Simulation summary

Au2CuF14Fe2 in #2
functional: HSE
computed smallest valence-to-conduction band separation at the same k-point: 3.27 eV

c-boron phosphide
functional: r²SCAN
computed smallest valence-to-conduction band separation at the same k-point: 3.60 eV
lab value: BP (F-43m): smallest direct gap = 4.25 eV (film, photo- and electroreflectance)

As2Cd4FI in #121
functional: HSE
computed smallest valence-to-conduction band separation at the same k-point: 1.14 eV
computed Eg^SOC: 0.86 eV

B2C2Ca in #140
functional: HSE
computed smallest valence-to-conduction band separation at the same k-point: 1.69 eV